{"formula": "NaBH4", "sg": "P42/nmc", "case": "(110) surface, 9.0 Å film", "xc": "DFT-HSE06", "theoretical direct gap E_g,dir [eV]": 7.257}
{"formula": "MoN", "sg": "P3m1", "case": "Re_Mo, sublattice concentration 1/18", "xc": "DFT-r2SCAN", "cell parameter a [Å]": 2.858, "cell length c [Å]": 2.850, "average distance from the dopant site to its 6 nearest neighbors [Å]": 2.207, "relative change in volume per atom [%]": 0.079}
{"formula": "Sc6Ag5Sn", "case": "(001)-oriented film, ~7 Å thick ({110} of the parent cubic lattice)", "xc": "WC", "work function Φ [eV]": 3.09}
{"formula": "AmI2", "sg": "P21/c", "case": "Se substituting for I (3-fold site), 1 in 16", "xc": "DFT-HSE06", "net spin magnetisation per cell [μ_B]": 55, "largest local magnetic moment (spin contribution) [μ_B]": 6.707}
{"formula": "Ba2ZnAl7", "sg": "P-4m2", "case": "neutral V_Al (site 1 of 5), supercell size: 40 atoms", "xc": "DFT-HSE06", "N(E) within ~0.4 eV of E_F [states/eV per atom]": 0.277}
{"formula": "Ti3CuZn2", "sg": "P4/mmm", "xc": "DFT-r2SCAN", "cell parameter a [Å]": 2.807, "cell length c [Å]": 11.29}
{"formula": "BaSr2PbO5", "sg": "P-42m", "xc": "DFT-r2SCAN", "remark": "doubtful", "reciprocal of the direction-averaged inverse hole effective mass [m_e]": 1.394}
{"formula": "okayamalite (Ca2B2SiO7)", "observed": "a = 7.125, c = 4.818 Å (diffraction)", "xc": "DFT-HSE06", "cell parameter a [Å]": 7.096, "cell length c [Å]": 4.817, "volumetric mass density [g/cm3]": 3.311, "mean nearest-neighbour (NN) spacing [Å]": 1.632, "shortest interatomic distance [Å]": 1.382}
{"formula": "Na2CuF4", "sg": "P21/c", "case": "(010) surface, 13.8 Å film", "xc": "DFT (LDA)", "total magnetic moment per atom [μB per atom]": 0.14}
{"formula": "Zr5Si4", "sg": "P6_3/mcm", "case": "In_Si (13-fold site), sublattice concentration 1/16", "xc": "r2SCAN+SOC", "N(E) within ~0.4 eV of E_F [states/eV per atom]": 0.532}
{"formula": "Na4Li4HfSnO8", "sg": "P-1", "xc": "DFT-PBEsol", "remark": "doubtful: it relaxed to a cell whose proportions differ from the given one's by over 8%", "highest Gamma-point phonon wavenumber of the calculated cell [cm-1]": 638.9, "median energy of optical transitions [eV]": 8.056, "mixing energy relative to Na2Li2HfO4 and Na2Li2SnO4 in the C2/m structure [meV per atom]": 8.866}
{"formula": "YbBi2O4Br", "sg": "P4/mmm", "case": "neutral Bi_Yb, supercell size: 32 atoms", "xc": "DFT-PBEsol", "N(E) within ~0.4 eV of E_F [states/eV per atom]": 0.320}
{"formula": "MgCdTe2", "sg": "Cm", "case": "(010) surface, 4.6 Å film", "xc": "DFT-PBEsol", "electron affinity χ [eV]": 3.28}
{"formula": "MoPt2Ag", "sg": "P4/mmm", "case": "(110) surface, 7.9 Å film", "xc": "r2SCAN+SOC", "theoretical band gap [eV]": 0.00}
{"formula": "CrB-type YGe", "sg": "Cmcm", "case": "(110) surface, 15.8 Å film", "xc": "mBEEF", "remark": "doubtful: it includes the strain energy of another functional's geometry", "surface energy [J/m2]": 1.52}
{"formula": "Sn2Ge4Te7", "sg": "R-3m", "xc": "rVV10", "N(E) within ~0.4 eV of E_F [states/eV per atom]": 0.477}
{"formula": "Cu6MoO8", "sg": "Pm-3", "xc": "PBEsol+DMFT", "maximum dynamically screened moment of a d shell in the paramagnetic state [μ_B]": 1.858, "largest instantaneous d-shell moment m_inst [μ_B]": 2.207}
{"formula": "Ca2Cu3Zn", "sg": "P63/mmc", "case": "(10-10) surface, 9.2 Å film", "xc": "r2SCAN+rVV10", "theoretical band gap [eV]": 0.00}
{"formula": "Ba2GaBi5", "sg": "I4mm", "case": "Pb_Bi (12-fold site), sublattice concentration 1/20", "xc": "DFT-PBEsol", "cell parameter a [Å]": 6.975, "cell length c [Å]": 10.59, "average distance from the dopant site to its 12 nearest neighbors [Å]": 3.639, "relative change in volume per atom [%]": 0.762}
{"formula": "HgZnSeTe(11-20) surface", "sg": "P3m1", "case": "6.4 Å thick film", "xc": "HISS", "electron affinity χ [eV]": 3.74}
{"formula": "In4Ga3As7", "sg": "P1", "case": "neutral V_As (site 2 of 7), supercell size: 28 atoms", "xc": "DFT-HSE06", "remark": "doubtful", "net spin magnetisation per cell [μ_B]": 0.000, "largest local magnetic moment (spin contribution) [μ_B]": 0.000}
{"formula": "FeIr3Zn2(010) surface", "sg": "Cmmm", "case": "12.7 Å thick film", "xc": "DFT-HSE06", "remark": "doubtful: it includes the strain energy of another functional's geometry", "surface energy [J/m2]": 2.45}
{"formula": "Au5Cu4", "case": "(001)-oriented film, ~7 Å thick", "xc": "DFT-PBEsol", "N(E) within ~0.2 eV of E_F [states/eV per atom]": 0.256}
{"formula": "Pt2GeSn(100) surface", "sg": "Pmmn", "case": "11.9 Å thick film", "xc": "DFT-PBEsol", "work function Φ [eV]": 4.67}
{"formula": "BeZn3Te4", "sg": "P-43m", "case": "Se_Te, sublattice concentration 1/16", "xc": "PET-OMat-S+D3(BJ) (machine-learned potential)", "ΔE_sub [eV]": -0.50}
{"formula": "Ba3IrC3N3(0001) surface", "sg": "P6_3/m", "case": "11.4 Å thick film", "xc": "N12-SX", "theoretical direct gap E_g,dir [eV]": 0.796}
{"formula": "CaZnSn(110) surface", "sg": "F-43m", "case": "7.0 Å thick film", "xc": "DFT-HSE06", "theoretical band gap [eV]": 0.41}
{"formula": "Pd2Si", "sg": "P31m", "xc": "DFT-r2SCAN", "cell parameter a [Å]": 6.458, "cell length c [Å]": 3.518}
{"formula": "TiMo4S8Se2", "case": "neutral Ti-on-Mo antisite (site 2 of 4) in a sheet, 30-atom cell", "xc": "r2SCAN+SOC", "theoretical max. energy gap near E_F [eV]": 0.924, "theoretical occupied-unoccupied gap [eV]": 0.041}
{"formula": "Ta2Nb2MoSe10", "sg": "R3m", "case": "neutral Se vacancy (site 2 of 10), 45-atom cell, from the pure elements", "xc": "rVV10", "defect formation energy [eV]": 2.29}
{"formula": "AcHO2(100) surface", "sg": "P2_1", "case": "17.0 Å thick film", "xc": "rMGGAC", "IP [eV]": 4.60}
{"formula": "Pt9ZnIn2", "sg": "P4/mmm", "case": "neutral V_Pt (site 1 of 4), supercell size: 24 atoms", "xc": "DFT-HSE06", "N(E) within ~0.4 eV of E_F [states/eV per atom]": 0.615}